| Crystal | Symmetry | System | Method | Remark | Result | expt. |
|---|---|---|---|---|---|---|
| (100)-oriented NiCoLaP2 surface | I-4m2, tetragonal | 3.8 Å film | r2SCAN+rVV10 | - | net magnetization 0.0 μB per atom | - |
| Ti2ZrN2O3 | C2/m, monoclinic | C-on-N substitution (next to 4 Ti), 1 in 12 | r2SCAN+D3(BJ)-ATM | doubtful | calculated maximum gap around the Fermi energy 1.129 eV | - |
| ZnNi9Si2 | P4/mmm, tetragonal | neutral missing Zn atom, 48-atom cell, from the pure elements | r²SCAN | - | E_form 2.4 eV | - |
| Hf3N | P6_322, hexagonal | - | rMS-RPBEl | - | formation enthalpy -0.9 eV per atom | - |
| Al3MgSr | I-4m2, tetragonal | neutral missing Mg atom, 45-atom cell | r²SCAN | - | mean outward relaxation of the nearest neighbours around the defect -0.427 Å; largest host-atom relaxation distance 0.431 Å | - |
| BiSnCuSe3 | P2_1/m, monoclinic | - | HSE06 | - | calculated direct band gap 1.405 eV | - |
| InAg2Sr5 | Fmmm, orthorhombic | neutral missing In atom, 32-atom cell | r2SCAN+D4 | - | DOS within ~0.4 eV of EF 0.749 states/eV per atom | - |
| (100)-oriented SnCu2Ca2 surface | C2/c, monoclinic | 14.1 Å film | HISS | - | DOS within ~0.2 eV of EF 0.353 states/eV per atom | - |
| Al2BP3 | - | (100) film, about 7 Å thick (on the ordered crystal's own axes), with Sb for the outermost P | HSE06 | - | EA 4.6 eV | - |
| PtIr2Ti3 | - | (101) film, about 11 Å thick ({301} on the underlying tetragonal axes), with Ni for the outermost Ir | r²SCAN | - | DOS within ~0.2 eV of EF 0.638 states/eV per atom | - |
| RuTiGe | Pnma, orthorhombic | neutral antisite Ge on the Ti sublattice, 24-atom cell | r²SCAN | - | mean outward relaxation of the nearest neighbours around the defect -0.011 Å; largest host-atom relaxation distance 0.266 Å | - |
| PdLi2Br6 | P-31m, trigonal | - | GGA-PBEsol | - | calculated maximum gap around the Fermi energy 1.087 eV; calculated highest occupied to lowest unoccupied eigenvalue gap 1.087 eV | - |
| Ni5Hf | F-43m, cubic | - | HSE12s | doubtful | cell volume per atom 13 Å^3/atom | - |
| ordered PbS0.5Se0.5 | Cm, monoclinic | neutral missing Pb atom (site 2 of 6), 36-atom cell, from the pure elements | PET-MAD-S 1.6 (machine-learned potential) | - | E_form 1.6 eV | - |
| BiCaSbO4 | C2/m, monoclinic | - | optB88-vdW | - | electron band mass 0.68 m₀ | - |
| RuTi3 | P4/mmm, tetragonal | - | r²SCAN | - | formation enthalpy -0.4 eV per atom | - |
| Ti3HfAs2P2 | P3m1, trigonal | C-on-P substitution (next to 6 Ti), 1 in 8 | r²SCAN | - | substitution energy 1.4 eV | - |
| GaZn2AgS4 | - | (100) film, about 11 Å thick ({110} on the underlying tetragonal axes) | HSE06 | - | EA 4.3 eV | - |
| NbTiSe | P4/nmm, tetragonal | sheet, 2 layers | r2SCAN+D3(BJ) | - | mean distance to the closest neighbouring atom 2.649 Å; separation of the outermost nuclei along the surface normal 16.82 Å; mean interlayer distance 9.770 Å | - |
| Zr6CN5 | C2/m, monoclinic | - | PET-OMAD-S (machine-learned potential) | - | formation enthalpy -1.8 eV per atom | - |
| TiZr2N | Immm, orthorhombic | neutral Ti self-interstitial, 36-atom cell | r2SCAN+SOC | - | DOS within ~0.4 eV of EF 0.723 states/eV per atom | - |
| FeNaGe2O6 pyroxene | - | - | r²SCAN | not the ground state | maximum site-projected spin moment 4.047 μ_B | ordered moment 4.09 μB (for Fe, at 2.5 K, by neutron diffraction) |
| Ga3In3STe5 | - | neutral missing Ga atom (next to 1 In and 3 Te) in a sheet, 60-atom cell, from the pure elements | r²SCAN | - | E_form 2.4 eV | - |
| ZrS | P4/nmm | - | LAK | - | DOS within ~0.4 eV of EF 0.587 states/eV per atom | - |
| (11-20)-oriented NiRu3Mo2 surface | P3m1, trigonal | 8.1 Å film | vdW-DF3-opt1 | - | E_vac − EF 4.5 eV | - |
| LaY5N6 | C2/m | - | WC | doubtful: it includes the strain energy of another functional's geometry | formation enthalpy -2.0 eV per atom | - |
| (010)-oriented MoW2Ta surface | Imm2, orthorhombic | 9.0 Å film | optB86b-vdW | doubtful: it includes the strain energy of another functional's geometry | surface energy per unit area 3.3 J/m² | - |
| (010)-oriented Mo3Ta5 surface | C2/m, monoclinic | 4.8 Å film | HISS | doubtful: it includes the strain energy of another functional's geometry | surface energy per unit area 3.4 J/m² | - |
| (11-20)-oriented In2Mg2Ca2Ba surface | R-3m, rhombohedral | 7.6 Å film | r²SCAN | - | DOS within ~0.2 eV of EF 0.919 states/eV per atom | - |
| NiCoMnSe3 | P2_1/m, monoclinic | sheet, 2 layers | r2SCAN+rVV10 | doubtful | DOS within ~0.2 eV of EF 0.444 states/eV per atom; DOS spin polarization near EF 50.92 %; maximum site-projected spin moment 3.801 μ_B | - |
| Hf2Ni4ZnIn | P-3m1 | (10-10) surface, 10.8 Å film | optPBE-vdW | - | calculated band gap Eg 0.0 eV | - |
| Al2Ru | I4/mmm, tetragonal | Cd-on-Al substitution, 1 in 32 | GGA-PBEsol | - | substitution energy 1.9 eV | - |